Simulation summary

When low quartz (silica) is calculated with PET-OMAD-S+D3(BJ) (machine-learned potential), the volume is 12 Å³ per atom. In the lab, SiO2 (P3221) shows a volume of 12.55 Å³/atom (diffraction).
We ran DFT (PBEsol) on SnGeBi2Te5 (Cm) and found that its volume is 32 Å³ per atom.
We ran PET-MAD-S 1.6 (machine-learned potential) on rock-salt gallium nitride (Fm-3m, #225) and found that its volume is 9 Å³ per atom. When GaN (P63mc) is measured, the volume is 11.52 Å³/atom (diffraction).
We ran DFT (PBEsol) on trigonal ordered Ga2.5Al2.5C3As (P3m1, #156) and found that its volume is 14 Å³ per atom.
When Heusler NbRu2Al is calculated with RPBE, the volume is 15 Å³ per atom. In experiments on it, the volume is 14.43 Å³/atom (diffraction).
We ran DFT (PBEsol) on RuFeAl2 (P4/mmm) and found that its volume is 12 Å³ per atom.
When monoclinic ordered CoGe0.25Si0.75 (Pm, #6) is calculated with PET-OMat-S (machine-learned potential), the volume is 12 Å³ per atom.
We ran DFT (PBEsol) on CdGeSb4P2 (P-6m2) (at 3 GPa) and found that its volume is 22 Å³ per atom.
We ran DFT (PBEsol) on V6FeNi (Pm-3) and found that its volume is 12 Å³ per atom.
When TaMoC2 (R-3m) (at 3 GPa) is calculated with PET-MAD-S 1.6 (machine-learned potential), the volume is 11 Å³ per atom.
We ran DFT (PBE) on cubic WGeO4 (P2_13, #198) and found that its volume is 19 Å³ per atom.
We ran r2SCAN meta-GGA on B2 NiZr and found that its volume is 16 Å³ per atom. Measurements on NiZr (Cmcm) find a volume of 16.65 Å³/atom (diffraction).
We ran DFT (PBEsol) on orthorhombic SnPbGeSi (Pmm2, #25) ((001) plane strained biaxially by -3%) and found that its volume is 28 Å³ per atom.
We ran GFN1-xTB (tight binding) on WMoS2Se2 (P-6m2) (+2% uniaxial strain along [1-100]) and found that its volume is 18 Å³ per atom.
When rhombohedral ordered In0.6Ga0.4P0.4As0.6 (R3m, #160) ((0001) plane strained biaxially by -0.5%) is calculated with r2SCAN+rVV10, the volume is 25 Å³ per atom.
When hexagonal ScZn3 (P6_3/mmc, #194) is calculated with PET-MAD-S 1.6 (machine-learned potential), the volume is 16 Å³ per atom.
We ran DFT (PBEsol) on trigonal TiCrWN3 (P3m1, #156) (at a pressure of 6 GPa) and found that its volume is 9 Å³ per atom.
When rhombohedral CaZrP2 (R-3m, #166) is calculated with MACE-MPA-0 (machine-learned potential), the volume is 21 Å³ per atom.
We ran DFT (PBE) on orthorhombic GdCuZn (Imm2, #44) and found that its volume is 20 Å³ per atom.
We ran PET-OMAD-S (machine-learned potential) on monoclinic Si4C (C2/m, #12) (at a pressure of 6 GPa) and found that its volume is 15 Å³ per atom.
When monoclinic lanthanum lutetium oxide (P2_1/m, #11) is calculated with PET-OMat-S+D3(BJ) (machine-learned potential), the volume is 14 Å³ per atom.
When ScInN2 (R-3m) (at 6 GPa) is calculated with DFT (PBEsol), the volume is 12 Å³ per atom.
We ran r2SCAN+rVV10 on rhombohedral AlB2N3 (R32, #155) (at a pressure of 2 GPa) and found that its volume is 9 Å³ per atom.
We ran DFT (PBE) on rhombohedral In2Al5 (R-3m, #166) ([11-20] axis strained uniaxially by +1.2%) and found that its volume is 20 Å³ per atom.